Computed values

Formula  Space group  System  Method  Volume per atom [A^3/atom]  experiment
Pt3CTe  #2  -  r2SCAN+rVV10  17.7  -
Sc2O3  C2/m  -  r2SCAN  12.0  Sc2O3 (Ia-3): volume = 11.92 Å³/atom (diffraction)
Ba2GaO3 (barium gallium oxide)  #2  -  r2SCAN  19.8  -
CrGe4 (chromium germanide)  #164  -  r2SCAN  20.8  -
intermetallic Ti6Fe7Zn5  #164  -  r2SCAN  13.8  -
MnAl4N5 (manganese aluminum nitride)  #82  -  r2SCAN  10.7  -
In2HfGeTe6  #11  -  r2SCAN  32.5  -
ZrTi5C6 (zirconium titanium carbide)  #12  -  r2SCAN  10.7  -
intermetallic CaMg5Bi3  #15  -  r2SCAN  28.4  -
Ti2MoN4  Cmcm  -  r2SCAN  9.9  -
CuSiF6·4H2O  P21/c  -  r2SCAN+U+rVV10  8.4  volume = 8.87 Å³/atom (296 K, diffraction)
intermetallic LaNbSn2  #63  -  r2SCAN  27.3  -
YRhOsS5 (yttrium rhodium osmium sulfide)  #12  -  r2SCAN+rVV10  17.9  -
BPF6  #59  -  r2SCAN+rVV10  13.8  -
HfGeF8  #15  -  r2SCAN+rVV10  11.7  -
CaCoGe (calcium cobalt germanide)  #129  -  r2SCAN  19.1  -
Sr3WCr2MnCu2  #164  NSP calculation  r2SCAN  24.7  -
NiIn2O5 (nickel indium oxide)  #12  -  r2SCAN+U  11.5  -
Sc3HfH8  Cmmm  -  r2SCAN  8.9  -
SrMo2O5 (strontium molybdenum oxide)  #47  -  r2SCAN  14.5  -
ZrIr4Zn  P4/mmm  -  r2SCAN  14.9  -
intermetallic AuIn2Sn  #166  -  PBEsol  25.5  -
Ti2GeSi  #11  -  r2SCAN  15.3  -
anti-Ruddlesden–Popper Ba4As2O  I4/mmm  -  r2SCAN+rVV10  32.5  -